According to r²SCAN, the (10-1) surface of K4Na2Si6O15 in C2/c has a surface energy of 0.62 J/m2.
At the r2SCAN+rVV10 level, As1 In3 Te3 in Cm, monoclinic shows a net moment of 0.00 μB/atom.
At the r2SCAN+rVV10 level, Au1 Bi3 Se2 in I4/mmm, tetragonal (spin-paired calculation) shows a computed band gap of 0.00 eV.
According to HSE, BaCa7Sn16O40 in Cm (no spin) has an energy of formation of -1.96 eV/atom.
At the an optimally tuned hybrid (PBE-based) level, Ga4 K2 O7 in P21/c, monoclinic shows a tuned share of exact exchange at short range of 29.6 % and a spread of the Wannier function that it's tuned on of 1.04 Å².
At the r2SCAN+U level, Ca1 Fe3 Mg4 O48 P16 in P-1, triclinic shows a bulk modulus of 66 GPa.
At the r2SCAN+rVV10 level, the Bi1 P5 (001) surface in P-1, triclinic shows a surface energy of 0.26 J/m2.
According to r²SCAN, Al1 Co4 Fe3 in P4/mmm, tetragonal has a density of 7.83 g/cm³, an energy above competing phases of -2 meV/atom, a cohesive energy of 4.86 eV/atom and a states at Fermi level of 0.18 per eV per atom.
At the HSE level, iridarsenite (IrAs2) in P21/c shows a volume of 17.4 Å³/atom. Experiment gives IrAs2 (P21/c) a volume of 17.34 Å³/atom (diffraction).
At the r2SCAN+rVV10 level, the As4 Be1 Mg1 Sn2 (101) surface in I-4, tetragonal shows a surface energy of 0.80 J/m2.
At the G0W0 from r2SCAN (with r2SCAN's spin-orbit coupling added) level, S1 Sb2 Se2 in R-3m, rhombohedral shows a computed least direct gap by G0W0 with spin-orbit coupling of 0.25 eV and a computed excess of the least direct gap over the band gap by G0W0 with spin-orbit coupling of 0.00 eV.
According to HSE06+D3, TlInS2-III has an energy of formation of -0.66 eV/atom.
According to r²SCAN, Fe7 Ni5 in P4/mmm, tetragonal has an energy of formation of -0.08 eV/atom.
According to r2SCANh, Pt3Bi2S2 in I213 has a density of 11.68 g/cm³ and an energy above competing phases of 73 meV/atom.
At the r²SCAN level, the Al1 Er2 (103) surface in Pnma, orthorhombic shows a work function of 3.26 eV.
According to r2SCAN, quasi-harmonic to first order, Cu1 Ni1 O12 V4 in C2, monoclinic has a mean linear thermal expansion at 300 K by r2SCAN of 4.0 10⁻⁶/K, a mean linear thermal expansion from 300 to 1000 K by r2SCAN of 5.1 10⁻⁶/K, a mean Grüneisen parameter at 300 K by r2SCAN of 0.37 and a thermal pressure coefficient at 300 K by r2SCAN of 0.85 MPa/K.